Calculated properties

V5Ge3 (I4/mcm) by PBE+D3 => V/N 13.3 Å³/atom; vs expt.: V5Ge3 (P63/mcm): volume 14.23 Å³/atom (diffraction)
MoSi2-type Hf2Cu (I4/mmm) by PBE0 => V/N 19.0 Å³/atom; vs expt.: volume 18.64 Å³/atom (diffraction)